First-principles data

Crystal; Symmetry; Case; experiment; Functional; Remark; Result
HfGe; P63/mmc; started as NiAs type; -; HSE12s; doubtful: it includes the strain energy of another functional's geometry; energy relative to the Fm-3m structure 111.4 meV/atom
IrSn₂; Fm3̄m, No. 225; -; a = 6.338 Å (diffraction); r²SCAN; -; "lattice constant a 6.368 Å; density 11.05 g/cm³; mean distance to the nearest neighbour 2.758 Å; shortest distance from Ir to another atom 2.758 Å"
RbAuSeS; Pmc2₁, No. 26; -; -; SevenNet-l3i5 (machine-learned potential); -; volume 29.0 Å³ per atom
V₂Al; Cmcm, No. 63; +3% biaxial strain parallel to (010), zero out-of-plane strain; -; PET-MAD-S 1.6 (machine-learned potential); -; "energy relative to the unstrained cell 21.54 meV/atom; mean in-plane stress, positive in tension 7.931 GPa"